Computed values

[HSE06+D3] AgBS2 (C2/c), -3% (001) biaxial strain: largest Ag–ligand distance in the first coordination shell = 2.386 Å, ε⊥ (normal to the (001) plane) = 2.722 %
[DFT-r2SCAN] ordered Hf0.5Zr0.5In0.5Al0.5 (P4mm): intrinsic resistivity at 300 K = 20.9 μΩ-cm
[DFT-PBEsol] NaSr2AcTe2Se2 (P2/m): theoretical minimum direct band gap = 1.229 eV
[HSE12+SOC] LaCu4Zn2 (I4/mmm): theoretical electronic band gap = 0.00 eV
[Hartree-Fock] scandium orthoarsenate (I41/a): Hill-averaged shear modulus GH = 89.74 GPa, E_Hill = 230.9 GPa, elastic modulus C11 = 368.5 GPa, elastic modulus C12 = 150.4 GPa, elastic modulus C13 = 106.7 GPa, elastic modulus C33 = 224.7 GPa
[PBEsol+D3(BJ)] CaAl2S4 (R-3m), +4.5% shear strain between [1-100] and [0001]: E_strain = 1.888 meV per atom, shear stress τ = 0.627 GPa
[DFT-r2SCAN] BeHg4STe4 (Imm2): formation enthalpy = -0.22 eV per atom
[DFT-r2SCAN] Ta3Mo4 (R-3m): density of states within about 0.2 eV of the Fermi energy = 0.460 states/eV per atom
[DFT-PBEsol] Ga2Se3 (Pbcn): V/N = 20.6 A^3/atom; vs lab value: Ga2Se3 (Cc): volume 24.56 Å³/atom (diffraction)
[r2SCAN-L] Li2TeBr4I2 (I4/m) (remark: doubtful: it includes the strain energy of another functional's geometry): formation enthalpy = -0.88 eV per atom
[evGW0@PBEsol] ordered MgIn1.5Al0.5O4 (R-3m), lattice fixed to that of Cd2In3AlO8: theoretical minimum direct band gap = 3.454 eV
[DFT-r2SCAN] Ca2Au (Cmce): theoretical electronic band gap = 0.00 eV